cubic IrPTe (P2_13, #198), temperature: 300 by Boltzmann equation in PET-MAD, on a structure that the potential relaxed and DFT didn't => average lattice thermal conductivity at 300 K from the Boltzmann transport equation with a machine-learned potential 37.29 W/m-K, largest principal value of the lattice thermal conductivity tensor at 300 K (machine learning interatomic potential, phonon BTE) 37.29 W/m-K, Boltzmann-transport lattice thermal conductivity κl along the poorest-conducting direction at 300 K from a machine-learned force field 37.29 W/m-K, lattice thermal conductivity anisotropy ratio κ_max/κ_min at 300 K (BTE, machine-learned potential) 1.00, average isotopically pure lattice thermal conductivity at 300 K (BTE, machine-learning potential) 39.90 W/m-K, mean relative phonon linewidth at 300 K (BTE, machine-learning potential) 0.20 %
orthorhombic AsCdP (I2_12_12_1, #24), temperature: 300 by Boltzmann equation in PET-MAD, on a structure that the potential relaxed and DFT didn't => average lattice thermal conductivity at 300 K from the Boltzmann transport equation with a machine-learned potential 3.58 W/m-K, largest principal value of the lattice thermal conductivity tensor at 300 K (machine learning interatomic potential, phonon BTE) 4.85 W/m-K, Boltzmann-transport lattice thermal conductivity κl along the poorest-conducting direction at 300 K from a machine-learned force field 2.72 W/m-K, lattice thermal conductivity anisotropy ratio κ_max/κ_min at 300 K (BTE, machine-learned potential) 1.78, average isotopically pure lattice thermal conductivity at 300 K (BTE, machine-learning potential) 3.61 W/m-K, mean relative phonon linewidth at 300 K (BTE, machine-learning potential) 1.61 %
Zn2AsN3 (Cc), temperature: 300 by Boltzmann equation in PET-MAD, on a structure that the potential relaxed and DFT didn't => average lattice thermal conductivity at 300 K from the Boltzmann transport equation with a machine-learned potential 36.74 W/m-K, largest principal value of the lattice thermal conductivity tensor at 300 K (machine learning interatomic potential, phonon BTE) 40.69 W/m-K, Boltzmann-transport lattice thermal conductivity κl along the poorest-conducting direction at 300 K from a machine-learned force field 33.98 W/m-K, lattice thermal conductivity anisotropy ratio κ_max/κ_min at 300 K (BTE, machine-learned potential) 1.20, average isotopically pure lattice thermal conductivity at 300 K (BTE, machine-learning potential) 38.70 W/m-K, mean relative phonon linewidth at 300 K (BTE, machine-learning potential) 0.83 %
GaO (P42/m), temperature: 300 by Boltzmann equation in PET-MAD, on a structure that the potential relaxed and DFT didn't => average lattice thermal conductivity at 300 K from the Boltzmann transport equation with a machine-learned potential 20.99 W/m-K, largest principal value of the lattice thermal conductivity tensor at 300 K (machine learning interatomic potential, phonon BTE) 36.98 W/m-K, Boltzmann-transport lattice thermal conductivity κl along the poorest-conducting direction at 300 K from a machine-learned force field 13.00 W/m-K, lattice thermal conductivity anisotropy ratio κ_max/κ_min at 300 K (BTE, machine-learned potential) 2.84, average isotopically pure lattice thermal conductivity at 300 K (BTE, machine-learning potential) 21.41 W/m-K, mean relative phonon linewidth at 300 K (BTE, machine-learning potential) 0.74 %
tetragonal AlCuS2 (P-4m2, #115), temperature: 300 by Boltzmann equation in PET-MAD, on a structure that the potential relaxed and DFT didn't => average lattice thermal conductivity at 300 K from the Boltzmann transport equation with a machine-learned potential 8.53 W/m-K, largest principal value of the lattice thermal conductivity tensor at 300 K (machine learning interatomic potential, phonon BTE) 9.75 W/m-K, Boltzmann-transport lattice thermal conductivity κl along the poorest-conducting direction at 300 K from a machine-learned force field 6.09 W/m-K, lattice thermal conductivity anisotropy ratio κ_max/κ_min at 300 K (BTE, machine-learned potential) 1.60, average isotopically pure lattice thermal conductivity at 300 K (BTE, machine-learning potential) 8.58 W/m-K, mean relative phonon linewidth at 300 K (BTE, machine-learning potential) 3.09 %
trigonal AlLaO6Te (P312, #149), temperature: 300 by Boltzmann equation in PET-MAD, on a structure that the potential relaxed and DFT didn't => average lattice thermal conductivity at 300 K from the Boltzmann transport equation with a machine-learned potential 8.42 W/m-K, largest principal value of the lattice thermal conductivity tensor at 300 K (machine learning interatomic potential, phonon BTE) 8.63 W/m-K, Boltzmann-transport lattice thermal conductivity κl along the poorest-conducting direction at 300 K from a machine-learned force field 8.00 W/m-K, lattice thermal conductivity anisotropy ratio κ_max/κ_min at 300 K (BTE, machine-learned potential) 1.08, average isotopically pure lattice thermal conductivity at 300 K (BTE, machine-learning potential) 8.47 W/m-K, mean relative phonon linewidth at 300 K (BTE, machine-learning potential) 1.14 %
tetragonal GeO6Sn2 (P4_2/mnm, #136), temperature: 300 by Boltzmann equation in PET-MAD, on a structure that the potential relaxed and DFT didn't => average lattice thermal conductivity at 300 K from the Boltzmann transport equation with a machine-learned potential 28.14 W/m-K, largest principal value of the lattice thermal conductivity tensor at 300 K (machine learning interatomic potential, phonon BTE) 29.84 W/m-K, Boltzmann-transport lattice thermal conductivity κl along the poorest-conducting direction at 300 K from a machine-learned force field 27.30 W/m-K, lattice thermal conductivity anisotropy ratio κ_max/κ_min at 300 K (BTE, machine-learned potential) 1.09, average isotopically pure lattice thermal conductivity at 300 K (BTE, machine-learning potential) 29.56 W/m-K, mean relative phonon linewidth at 300 K (BTE, machine-learning potential) 0.92 %
monoclinic Al2BiLuMo2O12 (Pc, #7), temperature: 300 by Boltzmann equation in PET-MAD, on a structure that the potential relaxed and DFT didn't => average lattice thermal conductivity at 300 K from the Boltzmann transport equation with a machine-learned potential 2.94 W/m-K, average isotopically pure lattice thermal conductivity at 300 K (BTE, machine-learning potential) 2.95 W/m-K, mean relative phonon linewidth at 300 K (BTE, machine-learning potential) 2.29 %, coherence fraction κC/κL at 300 K (MLIP, BTE) 22.45 %, MLIP-BTE ratio of four-phonon to total scattering for heat-conducting modes at T = 300 K 5.3 %, phonon mean free path at 50% cumulative lattice thermal conductivity at 300 K (BTE, machine-learning potential) 28.3 nm
monoclinic F3Mg2NbO2 (Pm, #6), temperature: 300 by Boltzmann equation in PET-MAD, on a structure that the potential relaxed and DFT didn't => average lattice thermal conductivity at 300 K from the Boltzmann transport equation with a machine-learned potential 10.09 W/m-K, largest principal value of the lattice thermal conductivity tensor at 300 K (machine learning interatomic potential, phonon BTE) 19.50 W/m-K, Boltzmann-transport lattice thermal conductivity κl along the poorest-conducting direction at 300 K from a machine-learned force field 3.23 W/m-K, lattice thermal conductivity anisotropy ratio κ_max/κ_min at 300 K (BTE, machine-learned potential) 6.04, average isotopically pure lattice thermal conductivity at 300 K (BTE, machine-learning potential) 10.19 W/m-K, mean relative phonon linewidth at 300 K (BTE, machine-learning potential) 1.20 %
cubic Cs4SnTe4 (P-43n, #218), temperature: 300 by Boltzmann equation in PET-MAD, on a structure that the potential relaxed and DFT didn't => average lattice thermal conductivity at 300 K from the Boltzmann transport equation with a machine-learned potential 0.34 W/m-K, largest principal value of the lattice thermal conductivity tensor at 300 K (machine learning interatomic potential, phonon BTE) 0.34 W/m-K, Boltzmann-transport lattice thermal conductivity κl along the poorest-conducting direction at 300 K from a machine-learned force field 0.34 W/m-K, lattice thermal conductivity anisotropy ratio κ_max/κ_min at 300 K (BTE, machine-learned potential) 1.00, average isotopically pure lattice thermal conductivity at 300 K (BTE, machine-learning potential) 0.35 W/m-K, mean relative phonon linewidth at 300 K (BTE, machine-learning potential) 4.00 %
hexagonal GaInO3 (P6_3/mmc, #194), temperature: 300, grain: 20 by Boltzmann equation in PET-MAD, on a structure that the potential relaxed and DFT didn't => average lattice thermal conductivity at 300 K from the Boltzmann transport equation with a machine-learned potential 22.40 W/m-K, largest principal value of the lattice thermal conductivity tensor at 300 K (machine learning interatomic potential, phonon BTE) 24.57 W/m-K, Boltzmann-transport lattice thermal conductivity κl along the poorest-conducting direction at 300 K from a machine-learned force field 18.06 W/m-K, lattice thermal conductivity anisotropy ratio κ_max/κ_min at 300 K (BTE, machine-learned potential) 1.36, average isotopically pure lattice thermal conductivity at 300 K (BTE, machine-learning potential) 22.54 W/m-K, mean relative phonon linewidth at 300 K (BTE, machine-learning potential) 1.57 %
Ce2O2Se (P-3m1), temperature: 300 by Boltzmann equation in PET-OMat, on a structure that the potential relaxed and DFT didn't => average lattice thermal conductivity at 300 K from the Boltzmann transport equation with a machine-learned potential 6.36 W/m-K, largest principal value of the lattice thermal conductivity tensor at 300 K (machine learning interatomic potential, phonon BTE) 6.54 W/m-K, Boltzmann-transport lattice thermal conductivity κl along the poorest-conducting direction at 300 K from a machine-learned force field 6.01 W/m-K, lattice thermal conductivity anisotropy ratio κ_max/κ_min at 300 K (BTE, machine-learned potential) 1.09, average isotopically pure lattice thermal conductivity at 300 K (BTE, machine-learning potential) 6.45 W/m-K, mean relative phonon linewidth at 300 K (BTE, machine-learning potential) 2.20 %
orthorhombic Cs2HfO3 (Cmcm, #63), temperature: 300 by Boltzmann equation in PET-MAD, on a structure that the potential relaxed and DFT didn't => average lattice thermal conductivity at 300 K from the Boltzmann transport equation with a machine-learned potential 1.36 W/m-K, largest principal value of the lattice thermal conductivity tensor at 300 K (machine learning interatomic potential, phonon BTE) 2.60 W/m-K, Boltzmann-transport lattice thermal conductivity κl along the poorest-conducting direction at 300 K from a machine-learned force field 0.71 W/m-K, lattice thermal conductivity anisotropy ratio κ_max/κ_min at 300 K (BTE, machine-learned potential) 3.68, average isotopically pure lattice thermal conductivity at 300 K (BTE, machine-learning potential) 1.36 W/m-K, mean relative phonon linewidth at 300 K (BTE, machine-learning potential) 5.50 %
K3AgBa4Zr4Nb4O24 (P-43m), temperature: 300 by Boltzmann equation in PET-MAD, on a structure that the potential relaxed and DFT didn't => average lattice thermal conductivity at 300 K from the Boltzmann transport equation with a machine-learned potential 3.65 W/m-K, largest principal value of the lattice thermal conductivity tensor at 300 K (machine learning interatomic potential, phonon BTE) 3.65 W/m-K, Boltzmann-transport lattice thermal conductivity κl along the poorest-conducting direction at 300 K from a machine-learned force field 3.65 W/m-K, lattice thermal conductivity anisotropy ratio κ_max/κ_min at 300 K (BTE, machine-learned potential) 1.00, average isotopically pure lattice thermal conductivity at 300 K (BTE, machine-learning potential) 3.66 W/m-K, mean relative phonon linewidth at 300 K (BTE, machine-learning potential) 3.96 %
tetragonal Cs2PbSn (I4_122, #98), temperature: 300 by Boltzmann equation in PET-MAD, on a structure that the potential relaxed and DFT didn't => average lattice thermal conductivity at 300 K from the Boltzmann transport equation with a machine-learned potential 0.25 W/m-K, largest principal value of the lattice thermal conductivity tensor at 300 K (machine learning interatomic potential, phonon BTE) 0.25 W/m-K, Boltzmann-transport lattice thermal conductivity κl along the poorest-conducting direction at 300 K from a machine-learned force field 0.24 W/m-K, lattice thermal conductivity anisotropy ratio κ_max/κ_min at 300 K (BTE, machine-learned potential) 1.04, average isotopically pure lattice thermal conductivity at 300 K (BTE, machine-learning potential) 0.25 W/m-K, mean relative phonon linewidth at 300 K (BTE, machine-learning potential) 3.60 %
trigonal GaKP2Si4Sn (P3m1, #156), temperature: 300 by Boltzmann equation in PET-MAD, on a structure that the potential relaxed and DFT didn't => average lattice thermal conductivity at 300 K from the Boltzmann transport equation with a machine-learned potential 12.15 W/m-K, largest principal value of the lattice thermal conductivity tensor at 300 K (machine learning interatomic potential, phonon BTE) 17.11 W/m-K, Boltzmann-transport lattice thermal conductivity κl along the poorest-conducting direction at 300 K from a machine-learned force field 2.22 W/m-K, lattice thermal conductivity anisotropy ratio κ_max/κ_min at 300 K (BTE, machine-learned potential) 7.70, average isotopically pure lattice thermal conductivity at 300 K (BTE, machine-learning potential) 13.00 W/m-K, mean relative phonon linewidth at 300 K (BTE, machine-learning potential) 0.66 %
MgTe (F-43m), temperature: 300 by Boltzmann equation in PET-MAD, on a structure that the potential relaxed and DFT didn't => average lattice thermal conductivity at 300 K from the Boltzmann transport equation with a machine-learned potential 17.08 W/m-K, largest principal value of the lattice thermal conductivity tensor at 300 K (machine learning interatomic potential, phonon BTE) 17.08 W/m-K, Boltzmann-transport lattice thermal conductivity κl along the poorest-conducting direction at 300 K from a machine-learned force field 17.08 W/m-K, lattice thermal conductivity anisotropy ratio κ_max/κ_min at 300 K (BTE, machine-learned potential) 1.00, average isotopically pure lattice thermal conductivity at 300 K (BTE, machine-learning potential) 17.91 W/m-K, mean relative phonon linewidth at 300 K (BTE, machine-learning potential) 0.87 %
CuBe2BS4 (I-42m), temperature: 300 by Boltzmann equation in PET-MAD, on a structure that the potential relaxed and DFT didn't => average lattice thermal conductivity at 300 K from the Boltzmann transport equation with a machine-learned potential 18.83 W/m-K, largest principal value of the lattice thermal conductivity tensor at 300 K (machine learning interatomic potential, phonon BTE) 18.85 W/m-K, Boltzmann-transport lattice thermal conductivity κl along the poorest-conducting direction at 300 K from a machine-learned force field 18.80 W/m-K, lattice thermal conductivity anisotropy ratio κ_max/κ_min at 300 K (BTE, machine-learned potential) 1.00, average isotopically pure lattice thermal conductivity at 300 K (BTE, machine-learning potential) 19.23 W/m-K, mean relative phonon linewidth at 300 K (BTE, machine-learning potential) 0.88 %
ThOs2P2 (Pnma), temperature: 300 by Boltzmann equation in PET-OMat, on a structure that the potential relaxed and DFT didn't => average lattice thermal conductivity at 300 K from the Boltzmann transport equation with a machine-learned potential 7.63 W/m-K, largest principal value of the lattice thermal conductivity tensor at 300 K (machine learning interatomic potential, phonon BTE) 9.34 W/m-K, Boltzmann-transport lattice thermal conductivity κl along the poorest-conducting direction at 300 K from a machine-learned force field 6.33 W/m-K, lattice thermal conductivity anisotropy ratio κ_max/κ_min at 300 K (BTE, machine-learned potential) 1.47, average isotopically pure lattice thermal conductivity at 300 K (BTE, machine-learning potential) 7.71 W/m-K, mean relative phonon linewidth at 300 K (BTE, machine-learning potential) 0.72 %
Y2Si2O7 (C2/m), temperature: 300 by Boltzmann equation in PET-MAD, on a structure that the potential relaxed and DFT didn't => average lattice thermal conductivity at 300 K from the Boltzmann transport equation with a machine-learned potential 8.57 W/m-K, largest principal value of the lattice thermal conductivity tensor at 300 K (machine learning interatomic potential, phonon BTE) 11.15 W/m-K, Boltzmann-transport lattice thermal conductivity κl along the poorest-conducting direction at 300 K from a machine-learned force field 6.55 W/m-K, lattice thermal conductivity anisotropy ratio κ_max/κ_min at 300 K (BTE, machine-learned potential) 1.70, average isotopically pure lattice thermal conductivity at 300 K (BTE, machine-learning potential) 8.59 W/m-K, mean relative phonon linewidth at 300 K (BTE, machine-learning potential) 1.74 %
monoclinic Ag2GaNa3S4 (P2_1/c, #14), temperature: 300 by Boltzmann equation in PET-MAD, on a structure that the potential relaxed and DFT didn't => average lattice thermal conductivity at 300 K from the Boltzmann transport equation with a machine-learned potential 0.45 W/m-K, largest principal value of the lattice thermal conductivity tensor at 300 K (machine learning interatomic potential, phonon BTE) 0.57 W/m-K, Boltzmann-transport lattice thermal conductivity κl along the poorest-conducting direction at 300 K from a machine-learned force field 0.38 W/m-K, lattice thermal conductivity anisotropy ratio κ_max/κ_min at 300 K (BTE, machine-learned potential) 1.52, average isotopically pure lattice thermal conductivity at 300 K (BTE, machine-learning potential) 0.45 W/m-K, mean relative phonon linewidth at 300 K (BTE, machine-learning potential) 7.77 %
tetragonal GaLiO2 (I-42d, #122), temperature: 300 by Boltzmann equation in PET-MAD, on a structure that the potential relaxed and DFT didn't => average lattice thermal conductivity at 300 K from the Boltzmann transport equation with a machine-learned potential 21.42 W/m-K, largest principal value of the lattice thermal conductivity tensor at 300 K (machine learning interatomic potential, phonon BTE) 26.64 W/m-K, Boltzmann-transport lattice thermal conductivity κl along the poorest-conducting direction at 300 K from a machine-learned force field 18.81 W/m-K, lattice thermal conductivity anisotropy ratio κ_max/κ_min at 300 K (BTE, machine-learned potential) 1.42, average isotopically pure lattice thermal conductivity at 300 K (BTE, machine-learning potential) 21.94 W/m-K, mean relative phonon linewidth at 300 K (BTE, machine-learning potential) 0.87 %; vs experiment: GaLiO2 (Pna21): thermal conductivity 17 W/(m K) (single crystal, 295 K, 3-omega)
orthorhombic Cu2O3Si (Cmc2_1, #36), temperature: 300 by Boltzmann equation in PET-MAD, on a structure that the potential relaxed and DFT didn't => average lattice thermal conductivity at 300 K from the Boltzmann transport equation with a machine-learned potential 3.63 W/m-K, largest principal value of the lattice thermal conductivity tensor at 300 K (machine learning interatomic potential, phonon BTE) 4.04 W/m-K, Boltzmann-transport lattice thermal conductivity κl along the poorest-conducting direction at 300 K from a machine-learned force field 3.04 W/m-K, lattice thermal conductivity anisotropy ratio κ_max/κ_min at 300 K (BTE, machine-learned potential) 1.33, average isotopically pure lattice thermal conductivity at 300 K (BTE, machine-learning potential) 3.65 W/m-K, mean relative phonon linewidth at 300 K (BTE, machine-learning potential) 2.93 %
ZrCl2 (P63/mmc), temperature: 300 by Boltzmann equation in PET-MAD, on a structure that the potential relaxed and DFT didn't => average lattice thermal conductivity at 300 K from the Boltzmann transport equation with a machine-learned potential 23.18 W/m-K, largest principal value of the lattice thermal conductivity tensor at 300 K (machine learning interatomic potential, phonon BTE) 34.30 W/m-K, Boltzmann-transport lattice thermal conductivity κl along the poorest-conducting direction at 300 K from a machine-learned force field 0.93 W/m-K, lattice thermal conductivity anisotropy ratio κ_max/κ_min at 300 K (BTE, machine-learned potential) 36.84, average isotopically pure lattice thermal conductivity at 300 K (BTE, machine-learning potential) 25.49 W/m-K, mean relative phonon linewidth at 300 K (BTE, machine-learning potential) 0.60 %